Q: What does WC give for the (11-20) surface plane of Ge2Te3 [#166] (10.1 Å thick film)?
A: The near-Fermi-level density of states (DOS, window half-width ≈ 0.2 eV) is 0.439 states/eV per atom.

Task: estimate the GGA-PBEsol result for Zr_Nb in Mg4NbRh5 [#123] (1/4 substitution).
Answer: ΔE_sub -0.96 eV

Task: estimate the LDA result for Ta_Sn in SnTi3 [#221] (1/8 substitution).
Answer: near-Fermi-level density of states (DOS, window half-width ≈ 0.4 eV) 1.409 states/eV per atom

Task: estimate the r²SCAN+rVV10 result for Ca2Ir4MnP3 [#115] (remark: not the ground state).
Answer: near-Fermi-level density of states (DOS, window half-width ≈ 0.4 eV) 0.447 states/eV per atom, spin polarization near EF 4.79 % and maximum site-projected spin moment 3.683 μ_B

Q: What does r²SCAN give for the (110) surface plane of IrRhW2 [#123] (7.7 Å thick film)?
A: The surface energy is 3.50 J/m2.

Q: What does GGA-PBEsol give for the (010) surface plane of Ag4Ba3Sn2 [#12] (4.8 Å thick film)?
A: The electron work function is 2.86 eV.

Q: What does GGA-PBEsol give for the (101) surface of BaPbCl4 [P4/mmm] (16.3 Å film)?
A: The ionization potential is 6.89 eV.

Q: What does CAM-B3LYP give for neutral O_i in double perovskite La2MnNiO6 [#14] (40 atoms per supercell)?
A: The theoretical largest eigenvalue gap in the neighborhood of the Fermi level is 5.708 eV, the theoretical energy separation between the highest filled and lowest empty states is 5.708 eV, the total magnetization of the cell is 20 μ_B and the maximum site-projected spin moment is 2.771 μ_B.
When undoped La2MnNiO6 (P21/c) is measured, the band gap is 1.4 eV.

Q: What does HSE06 give for a (100) film of BaCoNiP2 (about 8 Å thick)?
A: The theoretical energy band gap is 0.00 eV.

Task: estimate the GGA-PBEsol result for Hf substituting for V in CuMnVO4 [Cmcm] (1 in 4) (remark: not the ground state).
Answer: total magnetization of the cell 19 μ_B and maximum site-projected spin moment 3.621 μ_B

Q: What does SG4 give for neutral Cu_i in CdS7Zn6 [#5] (28-atom cell, chemical potentials of the pure elements) (remark: doubtful: it includes the strain energy of another functional's geometry)?
A: The defect formation enthalpy ΔHf is 2.55 eV.

Task: estimate the vdW-DF2 result for a two-dimensional structure of silicon phosphide (SiP) [#166] (3 ML).
Answer: electron affinity 4.27 eV

Task: estimate the GGA-PBEsol result for the (100) surface plane of AlCoNiRu [#119] (5.4 Å thick film).
Answer: near-Fermi-level density of states (DOS, window half-width ≈ 0.2 eV) 1.460 states/eV per atom, spin polarization near EF -37.52 % and maximum site-projected spin moment 1.376 μ_B

Q: What does r²SCAN give for the (110) surface of V2Ir3Al [P4/mmm] (5.9 Å film)?
A: The near-Fermi-level density of states (DOS, window half-width ≈ 0.2 eV) is 0.916 states/eV per atom.

Q: What does MS2 give for Ge2Pt3SiTi3 [#189] (remark: doubtful: it includes the strain energy of another functional's geometry)?
A: The ΔEf is -0.87 eV atom⁻¹.

Task: estimate the r²SCAN+SOC result for the (010) surface plane of AuPd5 [#12] (8.3 Å thick film) (remark: doubtful: it includes the strain energy of another functional's geometry).
Answer: surface energy 1.75 J/m2